Simulation summary

formula & space group & functional & volume [Å³/atom] & expt. \\
\hline
trigonal Cr$_{3}$TeBr$_{4}$Cl$_{3}$ & P3m1 & r2SCAN+rVV10 & 25.4 & - \\
cubic manganese platinum germanide (Mn$_{3}$PtGe) & P2$_{1}$3 & DFT (r2SCAN) & 15.3 & - \\
tetragonal sodium zinc arsenide (NaZnAs) & P4/nmm & DFT (PBE) & 20.9 & - \\
orthorhombic Cu$_{2}$B$_{2}$SeS$_{3}$ & Pmn2$_{1}$ & DFT (PBE) & 15.0 & - \\
KLiWCl6 & Pmmm & r2SCAN+rVV10 & 26.6 & - \\
tetragonal sodium beryllium phosphide (NaBeP) & P4/nmm & r2SCAN+rVV10 & 15.6 & - \\
Hg2FeWO6 & P1 & r2SCAN+U & 15.2 & - \\
rhombohedral tantalum molybdenum carbide (TaMo$_{2}$C$_{2}$) & R$\bar{3}$m & DFT (r2SCAN) & 11.9 & - \\
chalcopyrite-type CuFeSe$_{2}$ & - & r2SCAN+rVV10 & 20.8 & CuFeSe2 (P-42c): volume = 21.12 Å³/atom (diffraction) \\
orthorhombic potassium manganese chloride (KMnCl$_{3}$) & Imma & r2SCAN+rVV10 & 24.1 & - \\
WOCl3 & P42nm & DFT (PBE) & 27.9 & - \\
tetragonal strontium lanthanum copper oxide (Sr$_{2}$La$_{2}$Cu$_{3}$O$_{10}$) & I4/mmm & DFT (r2SCAN) & 12.0 & - \\
rhombohedral lithium tungsten technetium oxide (Li$_{2}$WTcO$_{6}$) & R3 & r2SCAN+U & 10.1 & - \\
triclinic CrPSe$_{3}$ & P$\bar{1}$ & r2SCAN+rVV10 & 22.2 & - \\
orthorhombic potassium indium chloride (KIn$_{4}$Cl$_{5}$) & Immm & r2SCAN+rVV10 & 31.3 & - \\
tetragonal TiNi$_{6}$Al intermetallic & P4/mmm & DFT (r2SCAN) & 11.2 & - \\
hexagonal Cd(OH)Cl & P6$_{3}$mc & r2SCAN+D4 & 14.8 & volume = 14.87 Å³/atom (diffraction) \\
tetragonal MgIr$_{3}$Sn$_{6}$ intermetallic & I4/mmm & DFT (r2SCAN) & 20.7 & - \\
orthorhombic Li$_{2}$Tl$_{2}$GeTe$_{4}$ & Fmm2 & r2SCAN+rVV10 & 29.0 & - \\
RbZn2Sb2 & I4/mmm & r2SCAN+rVV10 & 28.2 & - \\
orthorhombic Nb$_{3}$Ru intermetallic & Cmmm & DFT (r2SCAN) & 16.9 & - \\
K3Cr2O4F4 & C2 & r2SCAN+U & 18.2 & - \\
HgAt & I4/mmm & r2SCAN+rVV10 & 36.9 & - \\
monoclinic calcium iron oxide (Ca$_{2}$Fe$_{3}$O$_{8}$) & C2 & DFT (r2SCAN) & 11.8 & - \\